crystal  symmetry  system  theory  volume [Å³/atom]  measured
orthorhombic AgSn  #59  -  DFT-PBEsol  21  -
rock-salt indium nitride  -  -  SCAN  13  InN (P63mc): volume 15.39 Å³/atom (diffraction)
TiFeO3  R3c  +1% biaxial strain in the (0001) plane  DFT-PBE  11  unstrained TiFeO3 (R-3): volume 10.53 Å³/atom (diffraction)
tetragonal YOBiS<sub>2</sub>  #129  -  MACE-MPA-0+D3(BJ) (machine-learned potential)  21  -
cubic magnesium sulfide  #216  -0.75% [111] uniaxial strain  SevenNet-0+D3(BJ) (machine-learned potential)  22  unstrained MgS (Fm-3m): volume 17.61 Å³/atom (diffraction)
rhombohedral lithium niobate  #160  -  DFT-PBE  13  LiNbO3 (R3c): volume 10.63 Å³/atom (293 K, diffraction)
trigonal In<sub>4</sub>PSb<sub>3</sub>  #156  -  DFT-PBEsol  32  -
rhombohedral Pb<sub>2</sub>ZrNbO<sub>6</sub>  #160  -  DFT-r2SCAN  14  -
rhombohedral BiGaSe<sub>2</sub>Te  #160  -  PBE+D3(BJ)  26  -
rhombohedral KNbO3  R3m  -  MS2  13  KNbO3 (P4mm): volume 12.98 Å³/atom (diffraction)
monoclinic MoCrO<sub>3</sub>F<sub>2</sub>  #11  -  PBE+U  14  -
LuNbC2  R-3m  -  PET-OMat-S (machine-learned potential)  13  -
trigonal HgZnSe<sub>2</sub>  #156  -1% (0001) biaxial strain  DFT-r2SCAN  26  -
tetragonal Zn<sub>5</sub>S<sub>2</sub>Se<sub>3</sub>  #119  +1.5% (100) biaxial strain  PET-OMAD-S (machine-learned potential)  21  -
tetragonal TaWC<sub>2</sub>  #123  +1.5% (001) biaxial strain  DFT-r2SCAN  11  -
AgYO2  P63/mmc  -  PET-OMAD-S (machine-learned potential)  16  -